ZrTa2C3 in P-3m1
functional: GGA-PBEsol
lattice parameter a: 3.186 Å
lattice parameter c: 7.824 Å
density: 11.81 g/cm^3
mean nearest-neighbor separation: 2.239 Å

LiH in Fm-3m, at 20 GPa
functional: GGA-PBEsol
lattice parameter a: 3.581 Å
density: 1.150 g/cm^3
mean nearest-neighbor separation: 1.790 Å
shortest bond length from H to its first coordination sphere: 1.790 Å
maximum first-shell bond length around hydrogen: 1.790 Å
relative volume change: -26.79 %
expt.: LiH (cF8, Fm-3m) at ambient pressure: a = 4.09 Å; LiH (rock-salt, Fm-3m) at ambient pressure: density 0.77 g/cm³

zinc-blende CdS, at a pressure of 4 GPa
functional: GGA-PBEsol
lattice parameter a: 5.724 Å
density: 5.118 g/cm^3
mean nearest-neighbor separation: 2.478 Å
shortest bond length from Cd to its first coordination sphere: 2.478 Å
maximum first-shell bond length around cadmium: 2.478 Å
relative volume change: -5.511 %
expt.: CdS (cubic, F-43m) at ambient pressure: density 4.82 g/cm³; CdS (zincblende, F-43m) at ambient pressure: a = 5.82 Å (synthetic)

zinc-blende BP, -3% biaxial strain parallel to (111)
functional: GGA-PBEsol
lattice parameter a: 4.443 Å
density: 3.167 g/cm^3
mean nearest-neighbor separation: 1.915 Å
shortest bond length from P to its first coordination sphere: 1.915 Å
maximum first-shell bond length around phosphorus: 1.952 Å
out-of-plane strain ε_⊥ for the (111) orientation: 0.697 %
expt.: unstrained BP (sphalerite, F-43m): density 2.89 g/cm³ (300 K, pycnometry); unstrained BP (zincblende, F-43m): a = 4.52 Å

ferroelectric LiNbO3 in R3c
functional: GGA-PBEsol
lattice parameter a: 5.133 Å
lattice parameter c: 13.81 Å
density: 4.674 g/cm^3
mean nearest-neighbor separation: 1.917 Å
expt.: a = 5.148, c = 13.848 Å (powder XRD), density 4.64 g/cm³ (298 K)

InAuPdSn in P3m1
functional: GGA-PBEsol
lattice parameter a: 4.185 Å
lattice parameter c: 5.486 Å
density: 10.71 g/cm^3
mean nearest-neighbor separation: 2.734 Å

Zn2STe in P-4m2, +3% biaxial strain parallel to (001)
functional: GGA-PBEsol
lattice parameter a: 4.173 Å
lattice parameter c: 5.478 Å
density: 5.055 g/cm^3
mean nearest-neighbor separation: 2.450 Å
shortest bond length from Zn to its first coordination sphere: 2.400 Å
maximum first-shell bond length around zinc: 2.601 Å

cubic BaF2, at a pressure of 5 GPa
functional: GGA-PBEsol
lattice parameter a: 6.023 Å
density: 5.329 g/cm^3
mean nearest-neighbor separation: 2.608 Å
shortest bond length from Ba to its first coordination sphere: 2.608 Å
maximum first-shell bond length around barium: 2.608 Å
relative volume change: -6.664 %
expt.: BaF2 (Fm-3m) at ambient pressure: a = 6.184 Å (single crystal); BaF2 (fluorite, Fm-3m) at ambient pressure: density 4.88 g/cm³ (single crystal, theoretical (X-ray) density)

nickeline (NiAs)
functional: GGA-PBEsol
lattice parameter a: 3.602 Å
lattice parameter c: 4.943 Å
density: 7.989 g/cm^3
mean nearest-neighbor separation: 2.419 Å
expt.: a = 3.61, c = 5.03 Å (NiAs type), density 7.79 g/cm³ (nickeline)

vacancy-ordered double perovskite Cs2PtCl6 in Fm-3m
functional: r²SCAN
lattice parameter a: 10.31 Å
density: 4.076 g/cm^3
mean nearest-neighbor separation: 2.632 Å
expt.: a = 10.19 Å (powder), density 4.197 g/cm³

rhombohedral Bi in R-3m
functional: GGA-PBEsol
lattice parameter a: 4.528 Å
lattice parameter c: 11.63 Å
density: 10.09 g/cm^3
mean nearest-neighbor separation: 3.080 Å
shortest interatomic distance involving Bi: 3.080 Å
expt.: a = 4.546, c = 11.862 Å (rhombohedral layered (hexagonal setting), single crystal, 300 K, X-ray diffraction), density 9.78 g/cm³

HfTaNb2N4 in P4mm
functional: r²SCAN
lattice parameter a: 3.102 Å
lattice parameter c: 9.086 Å
density: 11.42 g/cm^3
mean nearest-neighbor separation: 2.208 Å

β-LiAl in Fd-3m
functional: GGA-PBEsol
lattice parameter a: 6.320 Å
density: 1.785 g/cm^3
mean nearest-neighbor separation: 2.737 Å
shortest bond length from Al to its first coordination sphere: 2.737 Å
maximum first-shell bond length around aluminum: 2.737 Å
expt.: a = 6.36 Å, density 1.725 g/cm³ (δ, cubic)

Ga2AlP2As in Cm
functional: GGA-PBEsol
lattice parameter a: 12.95 Å
lattice constant b: 3.906 Å
lattice parameter c: 5.519 Å
density: 3.989 g/cm^3
mean nearest-neighbor separation: 2.372 Å
cell angle beta (conventional cell): 115.2 degrees

Au2S in Pn-3m
functional: r²SCAN
lattice parameter a: 5.276 Å
density: 9.633 g/cm^3
mean nearest-neighbor separation: 2.285 Å
expt.: a = 5.021 Å (diffraction), density 11 g/cm³ (cubic, 298 K)

GaAl2As3 in I-4m2
functional: GGA-PBEsol
lattice parameter a: 4.019 Å
lattice parameter c: 16.99 Å
density: 4.218 g/cm^3
mean nearest-neighbor separation: 2.458 Å